DFT results

## NbS2Se2W (P3m1), Sb substitutional on Se (next to 3 Nb), site fraction 1/8
PBE+D3(BJ) results
lattice constant a: 3.247 Å
unit cell dimension c: 12.68 Å
average distance from the dopant site to its 3 nearest neighbors: 2.954 Å
volumetric strain based on volume per atom: 0.437 %

## GeSiSn(100) slab (Ima2), 4.1 Å slab, dangling bonds saturated with H
PBEsol results
electron affinity: 3.13 eV

## lithium nickel oxide(100) slab (C2/m), 7.1 Å thick film
PBEsol results
density of states within about 0.2 eV of the Fermi energy: 0.473 states/eV per atom
near-EF spin polarization: -76.46 %
max. atomic spin moment ms: 0.651 μ_B

## As2FePdSe2 (P21)
MACE-MPA-0 (machine-learned potential) results
GH: 58.85 GPa
Hill-averaged Young's modulus: 148.6 GPa
Hill-averaged Poisson ratio: 0.263
longitudinal wave velocity of the polycrystalline aggregate: 4.964 km s⁻¹
transverse elastic wave velocity in the polycrystal: 2.817 km s⁻¹
Debye temperature derived from elastic moduli: 358.9 K

## Ge2SiN4 (P21/m), neutral Si vacancy, 28-atom cell, from the pure elements
LDA results
E_f: 12.39 eV

## Ge2O6Sn (C2)
PBEsol results
heat of formation: -1.55 eV/atom

## VSnSe4 (P2/m), sheet, 1 layer
LDA results
total magnetic moment per atom: 0.14 Bohr magnetons per atom

## chalcopyrite magnesium silicon arsenide (I-42d), neutral As vacancy, 32-atom supercell, elemental reference states
SCAN results
remark: doubtful: it includes the strain energy of another functional's geometry
E_f: 3.15 eV

## As2CaPd2(100) slab (I4/mmm), 8.6 Å thick film
PET-OMat-S (machine-learned potential) results
γ_surf: 0.66 J m⁻²

## Al2Cd (I4/mmm)
PBE results
heat of formation: 0.11 eV/atom

## Bi2Sb2SeTe5 (Pm), 2D form, 1-layer
PBE+D3(BJ) results
calculated E_gap: 0.84 eV

## GeP3 (R-3m)
PET-MAD-S 1.6 (machine-learned potential) results
cell volume per atom: 17.9 Å³ per atom
lab value: volume = 17.81 Å³/atom (diffraction)

## ZrO2 (Pca21), (010) surface, 10.1 Å film
r2SCAN results
valence band maximum below the vacuum level: 7.33 eV

## AlAsBSb(11-20) slab (R3m), 7.8 Å thick film
PBE results
valence band maximum below the vacuum level: 4.67 eV

## MgMn6Ga3As3 (P-6m2)
PBE results
heat of formation: -0.19 eV/atom

## WTeS (C2/m)
LDA results
calculated widest DOS gap near the Fermi level EF: 0.668 eV
calculated E_LUMO − E_HOMO: 0.668 eV